{"compound": "CdIn2Se2S2", "space_group": "C2, No. 5", "method": "r²SCAN", "electron band mass [m_e]": 0.18}
{"compound": "InGa3Se3S", "space_group": "P3m1", "system": "Hg substituting for In, 1 in 4", "method": "LDA", "remark": "doubtful", "total spin magnetic moment of the cell [μ_B]": 0.001, "largest single-site spin moment (m_max) [μ_B]": 0.000}
{"compound": "MoP2", "space_group": "Cmc21", "method": "r²SCAN", "electronic density of states near the Fermi level (within about 0.2 eV) [states/eV per atom]": 0.160}
{"compound": "HfPtS4", "space_group": "P2/m, No. 10", "method": "PBE+D3(BJ)", "a [Å]": 5.627, "b-axis length [Å]": 3.595, "c [Å]": 5.885, "crystal density [g/cc]": 7.005, "mean nearest-neighbour (NN) spacing [Å]": 2.446, "average distance from Hf to its 6 nearest neighbors [Å]": 2.539}
{"compound": "rhombohedral bismuth iron oxide", "space_group": "R3c, No. 161", "system": "neutral bismuth vacancy, supercell of 30 atoms", "method": "PBE", "computed energy of the lowest unoccupied state relative to the highest occupied state [eV]": 0.000}
{"compound": "antifluorite dilithium oxide(1 1 1)", "system": "slab thickness = 7.9 Å", "method": "MS2", "remark": "doubtful: it includes the strain energy of another functional's geometry", "surface formation energy [J m-2]": 0.60}
{"compound": "ordered PtNi3Ge0.5Si3.5", "space_group": "Pm, No. 6", "system": "aluminum atom occupying a nickel lattice site (site 6 of 6), 16.7% Al-doped", "method": "PBE", "electronic density of states near the Fermi level (within about 0.4 eV) [states/eV per atom]": 0.357}
{"compound": "MnPd2", "space_group": "Pnma", "system": "Co substituting for Mn, 1 in 8", "method": "WC", "remark": "doubtful: it includes the strain energy of another functional's geometry", "substitution energy E_sub [eV]": 1.26}
{"compound": "GeSSe", "space_group": "P3m1, No. 156", "system": "two-dimensional structure, 4-layer", "method": "PET-MAD-S 1.6+D3(BJ) (machine-learned potential)", "energy of cleavage [J m-2]": 0.37}
{"compound": "Zr5Ge3", "space_group": "P63/mcm", "method": "r²SCAN", "electronic density of states near the Fermi level (within about 0.4 eV) [states/eV per atom]": 0.461}
{"compound": "IrCu2Al3(1 0 0)", "space_group": "Cmmm, No. 65", "system": "slab thickness = 4.2 Å", "method": "r²SCAN", "remark": "doubtful: it includes the strain energy of another functional's geometry", "surface formation energy [J m-2]": 1.39}
{"compound": "TiNbB2", "space_group": "Amm2", "system": "Mo substituting for Nb, 1 in 7", "method": "LDA", "electronic density of states near the Fermi level (within about 0.4 eV) [states/eV per atom]": 0.392}
{"compound": "CrNb3S6", "space_group": "P6_322, No. 182", "system": "neutral chromium vacancy, 40-atom simulation cell, with respect to the elemental phases", "method": "PBEsol", "formation energy E_f [eV]": 1.44}
{"compound": "hcp titanium(0001)", "system": "slab thickness = 18.6 Å", "method": "PBEsol", "electronic density of states near the Fermi level (within about 0.2 eV) [states/eV per atom]": 1.410}
{"compound": "Cs4BiNbBr12", "space_group": "R-3m, No. 166", "method": "r²SCAN", "cell volume per atom [Å^3/atom]": 37.9}
{"compound": "ordered Cd0.5Mg0.5S0.5Se0.5", "space_group": "Pmm2, No. 25", "method": "PET-OMat-S (machine-learned potential)", "cell volume per atom [Å^3/atom]": 26.4}
{"compound": "ordered Si0.75Ge0.25O2", "space_group": "C2, No. 5", "method": "revPBE+D3(BJ)", "remark": "doubtful: it includes the strain energy of another functional's geometry", "formation enthalpy [eV atom⁻¹]": -2.41}
{"compound": "boron nitride (BN)", "space_group": "Fmm2, No. 42", "system": "two-dimensional structure, 2-layer", "method": "PBE", "computed E_gap [eV]": 4.14, "expt.": "BN (hexagonal, P63/mmc): band gap = 5.9 eV (monolayer, 298 K, approximate value)"}
{"compound": "TaWS2Se2", "space_group": "P-6m2", "system": "neutral Se vacancy, 24-atom cell, from the pure elements", "method": "PBE", "remark": "doubtful: it includes the strain energy of another functional's geometry", "formation energy E_f [eV]": 2.88}
{"compound": "B2 AuZn", "space_group": "Pm-3m, No. 221", "method": "RPBE", "cell volume per atom [Å^3/atom]": 16.6, "expt.": "volume = 15.58 Å³/atom (diffraction)"}
{"compound": "CsCl-type CsAu", "space_group": "Pm-3m", "system": "(110) surface, 6.2 Å film", "method": "PBEsol", "E_vac − E_VBM [eV]": 3.87, "expt.": "CsAu (Pm-3m): ionisation energy = 4 eV (photoemission threshold)"}
{"compound": "HfSn2S5Se", "space_group": "Cm, No. 8", "method": "rev-vdW-DF2", "electron band mass [m_e]": 0.83}
{"compound": "CrPCl", "space_group": "P3m1, No. 156", "system": "two-dimensional structure, 4-layer", "method": "LDA", "remark": "doubtful", "work function [eV]": 6.29}
{"compound": "molybdenum hemicarbide (Mo2C)", "space_group": "Pbcn, No. 60", "system": "(0 0 1)-oriented surface, slab thickness = 5.2 Å", "method": "PBEsol", "electronic density of states near the Fermi level (within about 0.2 eV) [states/eV per atom]": 0.696}